Calculated properties

Formula, Space group, Case, Method, Remark, Result, experiment
HfSn3S6Se2, P3m1, -1.5% biaxial strain in the (10-10) plane, rev-vdW-DF2, -, cell volume per atom 23.1 Å³ per atom, -
tetragonal MgCuP, P4/nmm, -, BEEF-vdW, -, B0 89 GPa, -
palmierite-type Ba3Nb2O8, R-3m, -, optB88-vdW, doubtful, mh* (harmonic average over directions) 2.005 mₑ, -
triclinic C17H22O5S, P1, at 3 GPa, LDA, -, calculated VBM–CBM gap 2.94 eV, -
tetragonal Cu2NiSn, P4/mmm, -, r²SCAN+rVV10, -, cell volume per atom 13.3 Å³ per atom, Cu2NiSn (Fm-3m): volume 13.26 Å³/atom (diffraction)
YTaN2O, P3221, -, LDA, -, calculated lowest direct bandgap 1.634 eV, "YTaN2O (alloy, Pnma): band gap 2.1 eV (diffuse reflectance)"
monoclinic Ni3Ag2Cu2, C2/m, -, PBEsol, -, lowest optical phonon frequency at Γ (imaginary shown as negative) 113.1 cm⁻¹, -
hexagonal La2O3, -, +1.2% shear strain between [0001] and [1-100], r2SCAN, -, average electron effective mass 1.31 mₑ, -
tetragonal PdPtAuZn, I4/mmm, -, vdW-DF2, -, electronic density of states near the Fermi level (within about 0.2 eV) 0.321 states/eV per atom, -
trigonal AgCo4Ni3, P3m1, -, PET-OMat-S (machine-learned potential), -, modulus of rigidity (Hill average) 73.94 GPa; Young's modulus (Voigt–Reuss–Hill average) 194.6 GPa; stiffness matrix element C11 301.0 GPa; stiffness matrix element C12 143.0 GPa; stiffness matrix element C13 95.26 GPa; stiffness matrix element C33 316.9 GPa, -
Ni3Sn, P63/mmc, -2% uniaxial strain along [0001], PBEsol, -, "strain-induced change in total energy 4.267 meV/atom; σ (uniaxial, tension positive) -5.433 GPa", -
CuCNS, P63mc, -1.5% uniaxial strain along [11-20], r2SCAN, -, "mh* (harmonic average over directions) 0.835 mₑ; strain-induced change in total energy 0.465 meV/atom; σ (uniaxial, tension positive) -0.540 GPa", -
K2Mg2SbBi, P21/m, -, r2SCAN, -, cell volume per atom 32.7 Å³ per atom, -
tetragonal EuRuAs, P4/nmm, -, r²SCAN+D3(BJ), -, formation energy -0.85 eV per atom, -
orthorhombic Hf3Cr2In3, Immm, spins alternating (110) planes, PBEsol, -, cell volume per atom 18.6 Å³ per atom, -
tetragonal Ba2HfTaO6, P4/mmm, -2% biaxial strain in the (110) plane, r2SCAN, doubtful, strain-induced change in total energy 14.67 meV/atom, -